Compound, Symmetry, Case, Theory, Remark, Mean atomic volume [Å^3/atom], experiment
PoBiBr, P3m1, "ε_[11-20] = +1%, uniaxial", optB88-vdW, -, 36.8, -
VAg3Sc3Te8, R-3m, pressure: 6 GPa, PET-OMat-S (machine-learned potential), -, 25.1, -
C12H12CrO6, R3, pressure: 1.5 GPa, DFT-LDA, -, 8.4, "C12H12CrO6 (R3) at ambient pressure: volume = 10.30 Å³/atom (293 K, diffraction)"
CsRbBr2F4, R-3m, -, PET-MAD-S 1.6 (machine-learned potential), -, 22.3, -
MgRuCo2C, P4/mmm, +3% biaxial strain in the (001) plane, r2SCAN meta-GGA, doubtful: the cell isn't fully relaxed, 12.2, -
NiPt4Fe5, P4/mmm, -, PET-OMat-S (machine-learned potential), -, 12.9, -
AsOF, Cc, "(100) biaxial strain, ε = +3%", PET-OMat-S+D3(BJ) (machine-learned potential), -, 17.7, -
Ta3B2, P4/mbm, +1.5% uniaxial strain along [100], r2SCAN meta-GGA, -, 12.7, -